Compound  Space group  Case  Method  Remark  Result  lab value
MnFePtNi  Cmmm  at 1.5 GPa  r2SCAN  -  DOS within ~0.2 eV of E_F 0.762 states/eV per atom; near-E_F spin polarization -6.18 %; maximum spin magnetic moment on a single atom 2.960 Bohr magnetons  -
AuYO2  P4mm  on the lattice of AuInO2  LDA  -  DOS within ~0.2 eV of E_F 0.421 states/eV per atom; avg. Fermi velocity v_F 2.277 10⁵ m/s  -
AgCuS₂  P2₁/c  +1.5% biaxial strain in the (001) plane, other dimensions held  PBE+D3(BJ)  -  DOS within ~0.2 eV of E_F 0.401 states/eV per atom  -
Ti₄PtZn  C2/m  on the lattice of Zr4PtZn  PBEsol  -  DOS within ~0.2 eV of E_F 0.955 states/eV per atom  -
TiPtTe₄  P2/m  -  vdW-DF-cx  -  DOS within ~0.2 eV of E_F 0.569 states/eV per atom; maximum spin magnetic moment on a single atom 0.046 Bohr magnetons  -
NiAl2  Immm  -  LDA  -  DOS within ~0.2 eV of E_F 0.259 states/eV per atom; avg. Fermi velocity v_F 7.799 10⁵ m/s  -
RuNiAl₂  P4/mmm  at 6 GPa  revPBE  -  DOS within ~0.2 eV of E_F 0.353 states/eV per atom  -
CrTaSe₄  -  2D form, +1.6% uniaxial strain along a shortest lattice vector  PBE  -  DOS within ~0.2 eV of E_F 0.376 states/eV per atom; near-E_F spin polarization 11.10 %; maximum spin magnetic moment on a single atom 2.423 Bohr magnetons  -
rock-salt hafnium carbide  -  -  PBEsol  -  DOS within ~0.2 eV of E_F 0.144 states/eV per atom; arithmetic mean of the Voigt and Reuss shear moduli 193.9 GPa; Young's modulus (Voigt–Reuss–Hill average) 464.2 GPa; single-crystal elastic constant C11 555.2 GPa; single-crystal elastic constant C12 105.8 GPa; single-crystal elastic constant C44 175.6 GPa  shear modulus 179 GPa (rock salt), Young's modulus 421 GPa (298 K), C11 500 GPa, C12 114 GPa (B1 NaCl, 298 K), C44 180 GPa
In₂CN  R3̄m  -  PBEsol  -  DOS within ~0.2 eV of E_F 0.357 states/eV per atom  -
Mn₆SnGeC₂  P4/mmm  -  PBE  -  DOS within ~0.2 eV of E_F 0.732 states/eV per atom; near-E_F spin polarization -38.75 %; maximum spin magnetic moment on a single atom 1.232 Bohr magnetons  -
Fe₂SbTe  P6̄m2  -1.6% uniaxial strain along [0001]  PBEsol  -  DOS within ~0.2 eV of E_F 0.753 states/eV per atom; avg. Fermi velocity v_F 3.544 10⁵ m/s; near-E_F spin polarization -16.98 %; maximum spin magnetic moment on a single atom 1.255 Bohr magnetons; strain energy E_s 2.711 meV per atom; tension-positive uniaxial stress -3.364 GPa  -
AgInSe2  P4/nmm  +3% biaxial strain in the (001) plane, other dimensions held  RPBE  -  DOS within ~0.2 eV of E_F 0.320 states/eV per atom  -
HfZr₂Se₆  P3̄m1  -  LDA  -  DOS within ~0.2 eV of E_F 0.318 states/eV per atom  -
Ru₃NiSi₄  Pm  -2.4% biaxial strain in the (100) plane  LDA  -  DOS within ~0.2 eV of E_F 0.383 states/eV per atom  -
CoNiSi₄  R3̄m  +4.5% uniaxial strain along [0001]  PBE  -  DOS within ~0.2 eV of E_F 0.211 states/eV per atom; strain energy E_s 18.77 meV per atom; tension-positive uniaxial stress 8.957 GPa  -
ScB₃N₄  Imm2  -  vdW-DF-C09  -  DOS within ~0.2 eV of E_F 0.188 states/eV per atom  -
hcp Hf  P63/mmc  -  PBEsol  -  DOS within ~0.2 eV of E_F 0.814 states/eV per atom; avg. Fermi velocity v_F 3.785 10⁵ m/s  -
PdAu  R3̄m  +2.4% biaxial strain in the (10-10) plane  TPSS  -  DOS within ~0.2 eV of E_F 0.622 states/eV per atom; avg. Fermi velocity v_F 5.269 10⁵ m/s  -
CdIn₂SnSb₄  Cm  -  PBE  doubtful  DOS within ~0.2 eV of E_F 0.044 states/eV per atom  -
Mg₂ZnPb₂  P2/c  on the lattice of Mg2ZnSn2  rev-vdW-DF2  doubtful  DOS within ~0.2 eV of E_F 0.433 states/eV per atom  -
ZrZn₃  C2/m  on the lattice of ZrAl3  LDA  -  DOS within ~0.2 eV of E_F 0.725 states/eV per atom  -
rock-salt SiC  Fm-3m  -  r2SCAN  -  DOS within ~0.2 eV of E_F 0.100 states/eV per atom; total-energy difference E − E_P3m1 834.5 meV per atom  -
TiAlAs  Fdd2  +1.2% biaxial strain in the (001) plane  PBE  -  DOS within ~0.2 eV of E_F 0.366 states/eV per atom; strain energy E_s 3.820 meV per atom; direction-averaged in-plane stress σ_ip (positive for tension) 3.558 GPa  -
Co₂NiSi₆  P3̄m1  +2.4% uniaxial strain along [0001]  PBE  -  DOS within ~0.2 eV of E_F 0.244 states/eV per atom; strain energy E_s 6.239 meV per atom; tension-positive uniaxial stress 6.601 GPa  -
PbRuO₃  Pm3̄m  -  PBE  -  DOS within ~0.2 eV of E_F 0.505 states/eV per atom; near-E_F spin polarization -9.53 %; maximum spin magnetic moment on a single atom 0.887 Bohr magnetons  -
C49 TiSi2  Cmcm  +0.5% biaxial strain in the (010) plane  PBE  -  DOS within ~0.2 eV of E_F 0.275 states/eV per atom; strain energy E_s 0.701 meV per atom; direction-averaged in-plane stress σ_ip (positive for tension) 1.681 GPa  -
La₂CoCuSb₄  P4̄m2  +0.75% biaxial strain in the (001) plane  WC  -  DOS within ~0.2 eV of E_F 0.664 states/eV per atom; near-E_F spin polarization -35.97 %  -
LuIr₂Si₂  I4/mmm  on the lattice of LaIr2Si2  SCAN  -  DOS within ~0.2 eV of E_F 0.266 states/eV per atom  -
Ag₇In₃  P3m1  +0.8% uniaxial strain along [0001]  PBE  -  DOS within ~0.2 eV of E_F 0.344 states/eV per atom  -
Fe₆CoNi  Amm2  +0.5% biaxial strain in the (001) plane  PBEsol  -  DOS within ~0.2 eV of E_F 1.004 states/eV per atom; near-E_F spin polarization -36.15 %; maximum spin magnetic moment on a single atom 2.507 Bohr magnetons; strain energy E_s 0.489 meV per atom; direction-averaged in-plane stress σ_ip (positive for tension) 1.765 GPa  -
TaNb₂N₃  Cm  -0.8% biaxial strain in the (001) plane  PBE  -  DOS within ~0.2 eV of E_F 0.087 states/eV per atom  -